[DFT-PBEsol] MgZn3SnO6 in R3m: computed band-gap energy = 0.25 eV
[r2SCAN+rVV10] PbTe in Cmcm: density = 8.230 g cm⁻³, average nearest-neighbour interatomic distance = 3.008 Å, lattice parameter a = 4.528 Å, lattice parameter b = 12.69 Å, unit cell dimension c = 4.703 Å, mean Te-site bond distance (CN = 5) = 3.213 Å [observed: PbTe (Fm-3m): density 8.16 g/cm³ (given as specific gravity)]
[DFT-PBE] rhombohedral cesium germanium bromide: computed band-gap energy = 1.49 eV
[PBE0@PBE] LaLuAl2O6 in No. 51: computed band-gap energy = 6.76 eV
[DFT-PBE] PbZnTe2 in No. 156, on the lattice of PbCdTe2: average nearest-neighbour interatomic distance = 2.882 Å, mean Zn-site bond distance (CN = 4) = 2.802 Å
[DFT-PBEsol] tetragonal diplatinum silicide, -0.5% biaxial strain in the (001) plane: lattice parameter a = 3.910 Å, unit cell dimension c = 5.981 Å, density = 15.19 g cm⁻³, average nearest-neighbour interatomic distance = 2.461 Å, shortest Pt nearest-neighbour distance = 2.461 Å, first-shell Pt bond distance (max.) = 2.991 Å [observed: unstrained Pt2Si (I4/mmm): density 16.268 g/cm³ (X-ray); unstrained Pt2Si (α, ZrH2 type, I4/mmm): a = 3.933, c = 5.91 Å (at 34 at.% Si)]
[DFT-PBEsol] Li2SrTaNbO7 in No. 63: total-energy difference E − E(ordered I4mm) = 0.204 meV atom⁻¹
[PET-MAD-S 1.6 (machine-learned potential)] rock-salt zirconium nitride, -1.2% biaxial strain in the (001) plane: average volume per atom = 11.9 Å3/atom [observed: unstrained ZrN (Fm-3m): volume 11.99 Å³/atom (diffraction)]
[HSE06@PBE] Ga5AlP3As3 in Pmm2, -2% uniaxial strain along [001]: computed lowest direct band-gap energy E_dir = 1.842 eV
[GFN1-xTB (tight binding)] ordered WS0.5Se1.5, two-dimensional (2D) nanosheet: computed band-gap energy = 2.08 eV
[PET-OMat-S (machine-learned potential)] HfMoS5 in No. 107: E_form = -0.45 eV/atom
[SevenNet-l3i5 (machine-learned potential)] Sr2WReO6 in Fm-3m: average volume per atom = 13.4 Å3/atom
[DFT-PBEsol] Ag2PtZn in No. 123: computed band-gap energy = 0.00 eV
[DFT-PBE] ZnBi2Te4, sheet: E_vac − E_VBM = 5.09 eV
[LAK] ordered NbAs0.5P0.5 in No. 8: DOS within ~0.4 eV of EF = 0.215 states/eV per atom
[DFT (r2SCAN)] ordered Mg0.5Zn0.5HfO3 in No. 146, -1.6% biaxial strain in the (0001) plane: lattice parameter a = 5.219 Å, unit cell dimension c = 14.24 Å, density = 8.047 g cm⁻³, average nearest-neighbour interatomic distance = 2.011 Å, shortest Zn nearest-neighbour distance = 2.039 Å, first-shell Zn bond distance (max.) = 2.259 Å